Calculated properties

GeSi3O8 [C2], -1% uniaxial strain along [010] by RPBE → atomic volume 16 Å3/atom
Hf2ZrTaSe8 [#10], -1% uniaxial strain along [010] by PBE+D3(BJ) → atomic volume 23 Å3/atom
AlN (aluminium nitride) [#216], at 3 GPa by GGA-PBEsol → atomic volume 10 Å3/atom; vs experiment: AlN (P63mc) at ambient pressure: volume = 10.43 Å³/atom (diffraction)
Ta (tantalum metal) [#229], at 4 GPa by r2SCAN meta-GGA → atomic volume 18 Å3/atom; vs experiment: Ta (Im-3m) at ambient pressure: volume = 18.06 Å³/atom (diffraction)
BAlPBi [#160], at 4 GPa by GGA-PBEsol → atomic volume 18 Å3/atom
CuAlO2 [P3m1] by GGA-PBE → atomic volume 11 Å3/atom; vs experiment: CuAlO2 (R-3m): volume = 10.04 Å³/atom (diffraction)
InB3N4 [Pmm2] by rev-vdW-DF2 → atomic volume 11 Å3/atom
CdZn3Se3Te [#8], -2.4% uniaxial strain along [010] by MACE-MPA-0 (machine-learned potential) → atomic volume 27 Å3/atom
In2PAs [Pca21] by PET-MAD-S 1.6 (machine-learned potential) → atomic volume 25 Å3/atom
CSi3 [#166] by r2SCAN meta-GGA → atomic volume 15 Å3/atom
YAl2Si2 [P-3m1], at 4 GPa by GGA-PBEsol → atomic volume 19 Å3/atom; vs experiment: YAl2Si2 (P-3m1) at ambient pressure: volume = 20.06 Å³/atom (diffraction)
Sc7InN8 [#12] by PET-MAD-S 1.6 (machine-learned potential) → atomic volume 11 Å3/atom